SnCuO2 in No. 99 by LDA (remark: doubtful: it relaxed to a cell whose proportions differ from the given one's by over 8%; without LO-TO splitting) => highest zone-center phonon 547 cm⁻¹
ordered Ge0.25Si0.75 in No. 26 by GGA-PBEsol (remark: without LO-TO splitting) => highest zone-center phonon 487 cm⁻¹; vs measured: Ge0.25Si0.75 (diamond-type random alloy, Fd-3m): highest zone-centre phonon = 502 cm⁻¹ (film, 300 K, Raman scattering)
L10 PdZn in P4/mmm, +1.6% uniaxial strain along [001], other dimensions held by rVV10 (remark: without LO-TO splitting) => highest zone-center phonon 185 cm⁻¹
ReSeTe, two-dimensional structure by GGA-PBEsol (remark: without LO-TO splitting) => highest zone-center phonon 262 cm⁻¹
Zn2AgAu in No. 123 by MACE-MPA-0 (machine-learned potential) (remark: without LO-TO splitting) => highest zone-center phonon 154 cm⁻¹
D022 NbAl3 in I4/mmm, +2.25% biaxial strain in the (001) plane, other dimensions held by MACE-MPA-0 (machine-learned potential) (remark: without LO-TO splitting) => highest zone-center phonon 317 cm⁻¹
HgGeNAs in No. 156 by PET-OMAD-S (machine-learned potential) (remark: without LO-TO splitting) => highest zone-center phonon 661 cm⁻¹
hafnium germanate in No. 65 by WC (remark: without LO-TO splitting) => highest zone-center phonon 794 cm⁻¹
boron nitride, two-dimensional structure, in-plane strain: +0.75%, biaxial by MACE-MPA-0 (machine-learned potential) (remark: without LO-TO splitting) => highest zone-center phonon 730 cm⁻¹
SnNi2Ru in No. 225 by MACE-MPA-0 (machine-learned potential) (remark: without LO-TO splitting) => highest zone-center phonon 182 cm⁻¹
lanthanum disilicide in No. 213 by GGA-PBEsol (remark: without LO-TO splitting) => highest zone-center phonon 431 cm⁻¹
ordered Cd0.5Zn0.5S in No. 160 by GGA-PBEsol (remark: without LO-TO splitting) => highest zone-center phonon 324 cm⁻¹
2H-WSSe in No. 186 by GFN1-xTB (tight binding) (remark: without LO-TO splitting) => highest zone-center phonon 419 cm⁻¹; vs measured: WSSe (P3m1): highest zone-centre phonon = 422 cm⁻¹ (film, 1 layer, 10 K, Raman)
ordered Mg0.5Zn0.5 in No. 221, at 7.5 GPa by PET-MAD-S 1.6 (machine-learned potential) (remark: without LO-TO splitting) => highest zone-center phonon 267 cm⁻¹
rock-salt InSb in Fm-3m by GGA-PBE (remark: without LO-TO splitting) => highest zone-center phonon 98 cm⁻¹; vs measured: InSb (zinc blende, F-43m): highest zone-centre phonon = 180 cm⁻¹ (Raman spectroscopy)
α-zirconium, under uniaxial strain of +2% in the [11-20] direction, other dimensions fixed by GGA-PBE (remark: without LO-TO splitting) => highest zone-center phonon 142 cm⁻¹